Simulation summary

compound & space group & case & method & result & measured \\
\hline
Sc6Ir7Ga16 & Fm-3m & - & r2SCAN meta-GGA & density 9.63 g/cm^3; energy above the convex hull of competing phases 58 meV atom⁻¹; cohesive energy per atom 4.82 eV/atom; DOS at the Fermi level 0.52 per eV per atom & - \\
rhombohedral ordered In0.5Ga0.5Se0.5S0.5 & R3m & - & r2SCAN+rVV10 & density 4.83 g/cm^3; energy above the convex hull of competing phases 40 meV atom⁻¹; cohesive energy per atom 3.54 eV/atom & - \\
tetragonal dimanganese boride & - & - & r2SCAN meta-GGA & V/N 9.2 A^3/atom & volume 9.29 Å³/atom (diffraction) \\
tetragonal Cu2CdGeTe4 & I-42m & - & HSE06+D3 & V/N 27.4 A^3/atom & - \\
trigonal MgNbO3 & P-3c1 & - & r2SCAN meta-GGA & bulk modulus 183 GPa & - \\
orthorhombic Ti3Ni2Si3 & Cmcm & - & r2SCAN meta-GGA & net spin moment 0.00 μB/atom & - \\
monoclinic BPH & Cm & - & an optimally tuned hybrid (PBE-based) & computed smallest vertical gap minus fundamental gap at the optimally tuned hybrid level 0.09 eV; tuned short-range Hartree–Fock exchange fraction 25.6 %; quadratic spread of the Wannier function used to tune the functional 2.76 Å² & - \\
hexagonal W3Mo2N6 & P63/mcm & - & r2SCAN meta-GGA & density 11.86 g/cm^3; energy above the convex hull of competing phases 93 meV atom⁻¹; cohesive energy per atom 6.26 eV/atom; DOS at the Fermi level 0.05 per eV per atom & - \\
NiAs-type IrSn & - & - & r2SCAN meta-GGA & density 13.30 g/cm^3; energy above the convex hull of competing phases -20 meV atom⁻¹; cohesive energy per atom 5.45 eV/atom; DOS at the Fermi level 0.37 per eV per atom & - \\
tetragonal CsNi30Be16As2 & P4/mmm & - & r2SCAN meta-GGA & density 7.13 g/cm^3; energy above the convex hull of competing phases 28 meV atom⁻¹; cohesive energy per atom 4.54 eV/atom; DOS at the Fermi level 0.77 per eV per atom & - \\
orthorhombic Hf3GeSi5 & Cmcm & - & r2SCAN meta-GGA & ΔHf -0.54 eV/atom & - \\
rhombohedral Ca3VO4 & R-3m & - & r2SCAN+U & computed direct gap Eg^dir 2.20 eV & - \\
NiAsSe & Pmn21 & - & r2SCAN+rVV10 & G 54 GPa; E 141 GPa & - \\
monoclinic PtTe4 & C2/m & - & r2SCAN+rVV10 & net spin moment 0.00 μB/atom & - \\
Cs12Ag5BiCuV5Te20Se4 & F222 & (012) surface & r2SCAN+rVV10 & surface energy per unit area 0.23 J m-2 & - \\
garnet-type Sr3In2Ge3O12 & - & - & r2SCAN+rVV10 & bulk modulus 130 GPa & - \\